Calculations on Fe3Pt2PdNi6 [Pmm2, orthorhombic] (at 10 gigapascals) with DFT-PBEsol yield a volume of 11.4 Å³/atom. Calculations on V2Mn3CoPb2 [R3m] with HSE12s yield a volume of 13.6 Å³/atom. Experimentally, unstrained C6H11NO2 (P-1) has a volume of 8.07 Å³/atom (293 K, diffraction). Calculations on C6H11NO2 [P-1, triclinic] (uniaxial strain ε = +1.5% along [010]) with PET-MAD-S 1.6+D3(BJ) (machine-learned potential) yield a volume of 7.8 Å³/atom. With PET-OMat-S (machine-learned potential), we obtain for Ga6AsSb5 [Pmm2, orthorhombic] a volume of 28.9 Å³/atom. With vdW-DF-C09, we obtain for Al7P4As3 [R3m, rhombohedral] a volume of 21.9 Å³/atom. Calculations on NiSbSe4 [C2/m, monoclinic] with r2SCAN+rVV10 yield a volume of 22.4 Å³/atom. With DFT-HSE06, we obtain for Pt10CoNi [P2/m, monoclinic] (remark: not the ground state) a volume of 15.0 Å³/atom. With PET-OMat-S (machine-learned potential), we obtain for BaZn2Si [R3m, rhombohedral] a volume of 24.7 Å³/atom. Measurements on PmPo (Fm-3m) find a volume of 32.16 Å³/atom (diffraction). With vdW-DF, we obtain for PmPo [Fm-3m] a volume of 35.7 Å³/atom. Calculations on V2NbIr3 [P4/mmm, tetragonal] with HSEsol yield a volume of 13.9 Å³/atom. Calculations on C10Br8N2 [P21/c] with r2SCAN+D3(BJ)-ATM yield a volume of 21.0 Å³/atom. With PBEsol+D3(BJ), we obtain for RbKCdO2 [I4mm, tetragonal] a volume of 21.4 Å³/atom.